Calculated properties

HISS predicts that tetragonal FeNi4 (space group I4/m) (remark: doubtful: it relaxed to a cell whose proportions differ from the given one's by over 8%) has a magnetic moment of 1.28 Bohr magnetons per atom. When Fe0.2Ni0.8 (alloy, Fm-3m) is measured, the saturation moment per atom is 1.06 μB (magnetization below 5 K). PBEsol gives orthorhombic Sn3PbSSe2Te (space group Pmm2) a maximum phonon frequency at Γ (simulation cell) of 176.3 cm-1. HSE06 predicts that Nb4CN (space group P-3m1) has a volume per atom of 13.7 Å³/atom. AM05 gives AuCu4 (space group I4/m) a calculated energy band gap of 0.00 eV. HSE06 gives trigonal Sr3AsP (space group P3m1) (remark: doubtful: it relaxed to a cell whose proportions differ from the given one's by over 8%) a maximum phonon frequency at Γ (simulation cell) of 237.7 cm-1. MGGAC gives trigonal In3AsSb2 (space group P3m1) a calculated minimum vertical band gap of 0.304 eV. HSE06 predicts that rhombohedral Mg6SeTe5 (space group R3) ((10-10) biaxial strain, ε = +3%) has a volume per atom of 33.5 Å³/atom. GFN1-xTB (tight binding) predicts that orthorhombic SiSn (space group Amm2) (remark: without LO-TO splitting) has a maximum zone-center phonon frequency (no LO-TO splitting) of 447 cm-1. PBEsol predicts that MgZrN2 (space group I41/amd) has a volume per atom of 11.3 Å³/atom. optB88-vdW predicts that trigonal NbMo3C2N2 (space group P-3m1) has a density of states within about 0.2 eV of the Fermi energy of 0.276 states/eV per atom. vdW-DF2 gives CsRbNa2S2 (space group P4mm) a lowest Γ-point phonon frequency excluding acoustic modes (imaginary reported as negative) of 57.89 cm-1. HSE06 gives orthorhombic ReNi5 (space group Cmmm) a calculated energy band gap of 0.00 eV. PBEsol predicts that monoclinic ZrGe (space group Cm) (pressure: 3 GPa) has a volume per atom of 19.0 Å³/atom. HSE12 predicts that Pb2SSe (space group P-4m2) (remark: doubtful) has a conduction-band effective mass of 0.47 m_e. PBEsol gives orthorhombic MgZn2Se3 (space group Cmc2_1) a volume per atom of 23.6 Å³/atom. PBEsol predicts that bixbyite In2O3 (space group Ia-3) (+1.5% biaxial strain in the (111) plane) has a lowest Γ-point phonon frequency excluding acoustic modes (imaginary reported as negative) of 94.97 cm-1.